Computed values

| crystal | space group | case | functional | theoretical smallest valence-to-conduction band gap at the same k-point [eV] | observed |
|---|---|---|---|---|---|
| trigonal Cu2InGaO4 | P-3m1 | +1.5% uniaxial strain along [0001] | PBEsol | 0.892 | - |
| trigonal ordered Ga0.5Al0.5Sb | P3m1 | - | HSEsol+SOC | 0.585 | - |
| hexagonal zinc selenide | - | - | PBEsol+D3 | 1.562 | band gap 2.8 eV (wurtzite, 300 K, direct) |
| tetragonal strontium titanate | P4mm | - | HSEsol | 3.643 | SrTiO3 (Pm-3m): smallest direct gap 3.85 eV (spectroscopic ellipsometry at room temperature) |
| rhombohedral HfSn3S8 | R-3m | - | HSE06@PBE | 1.604 | - |
| tetragonal potassium niobate | P4mm | - | r2SCAN | 2.897 | - |
| CdZn3O4 | Pm | - | HSE06@PBE | 1.955 | CdZn3O4 (alloy, P63mc): band gap 2.46 eV (film, near-band-edge luminescence) |
| GaAlO3 | Cm | +1% biaxial strain in the (100) plane | PBE0@PBE | 5.806 | GaAlO3 (alloy, R-3c): band gap 6.45 eV (film, XPS energy-loss onset) |
| trigonal ordered SnS0.5Se1.5 | P3m1 | - | HSE06@PBE | 1.535 | - |
| tetragonal Pb2SnHfO6 | P4/mmm | - | TPSS | 2.526 | - |
| Ga4Se3S | P3m1 | -2.4% biaxial strain in the (0001) plane | PBE+D3(BJ) | 1.479 | - |
| trigonal ordered ZnS0.75Se0.25 | P3m1 | - | r2SCAN+D4 | 2.184 | - |
| orthorhombic rubidium hydroxide | Cmcm | +1.5% shear strain between [010] and [001] | HSE06@PBE | 4.978 | - |
| Ruddlesden–Popper Li2SrNb2O7 | I4/mmm | +2% biaxial strain in the (001) plane | r2SCAN | 2.398 | - |
| orthorhombic ordered Si0.5Ge0.5 | Pmm2 | - | B3LYP | 1.875 | - |
| orthorhombic FeSeS | Pmn21 | -1.2% biaxial strain in the (100) plane | GW (G0W0@PBEsol) | 1.022 | - |